Computed values

Formula & Symmetry & Case & Method & Calculated VBM–CBM gap [eV] & observed \\
\hline
triclinic BiNbO$_4$ & - & ε$_{biax}$ = +1% in the (010) plane & AM05 & 2.70 & unstrained BiNbO4 (P-1): band gap = 3.36 eV (powder, diffuse reflectance) \\
scheelite-type YVO$_4$ & #88 & +2.4% equibiaxial strain in (100), other strain components zero & HSE06 & 4.45 & unstrained YVO4 (zircon, I41/amd): band gap = 3.8 eV (single crystal, optical absorption and reflectance) \\
B2 MoW & Pm-3m & - & PBEsol+DMFT & 0.00 & - \\
Mg$_2$PbHg$_4$Te$_7$ & #160 & - & M06-HF & 5.44 & - \\
Hf$_2$SnS$_4$Se$_2$ & #156 & ε$_{biax}$ = +0.75% in the (0001) plane & HSE06+D3(BJ) & 1.38 & - \\
RbLiH2Br2Cl2 & C2 & +2.4% uniaxial strain along [010] & HSE06 & 5.65 & - \\
RbLaS2 & P63/mmc & - & HSE06 & 3.57 & RbLaS2 (R-3m): band gap = 3.84 eV (doped, band edge in photoluminescence excitation) \\
dry ice (CO$_2$) & - & - & HSE06+D3 & 8.56 & - \\
Xe & #229 & pressure: 4 GPa & TASK & 8.80 & Xe (solid) at ambient pressure: band gap = 9.3 eV (at normal density) \\
ScIrCoGe & #216 & pressure: 15 GPa & LDA & 0.00 & - \\
HfS$_2$Br$_2$ & #12 & ε$_{biax}$ = +3% in the (001) plane & HSE06+D3 & 2.54 & - \\
Ba$_3$ZnAs$_2$O & #123 & - & r2SCAN & 0.72 & - \\
Ru$_2$PdNiSiGe$_3$ & #1 & P1-ordered, unlike-pair fraction 50% & N12 & 0.00 & - \\
CdB$_2$O$_3$F$_2$ & #157 & - & LDA (VWN) & 2.75 & - \\
PdGeS & #29 & - & optPBE-vdW & 0.00 & - \\
CuAlTiSe$_4$ & #82 & - & HSE06 & 1.94 & - \\
SrPbH$_2$O$_2$ClBr & #156 & under uniaxial strain of +1.6% in the [11-20] direction, other dimensions fixed & GLLB-SC & 5.47 & - \\
ZnMgSe2 & Cm & Cm order & r2SCAN & 2.40 & - \\
Ag$_2$CuSiSTe$_3$ & #8 & - & r2SCAN & 0.00 & - \\
Mg2ZrMnN4 & P2/m & on the lattice of Mg2ZrTiN4 & HSE06 & 0.63 & - \\
BiF$_3$ & #194 & pressure: 2.5 GPa & HSE06 & 6.86 & - \\
Cu2Al2SeTe3 & C2 & - & PBEsol & 0.94 & - \\
C$_{34}$H$_{20}$F$_4$O$_2$ & #2 & pressure: 1.5 GPa & rVV10 & 0.96 & - \\
LuFeSi & #129 & - & HSE06 & 0.00 & - \\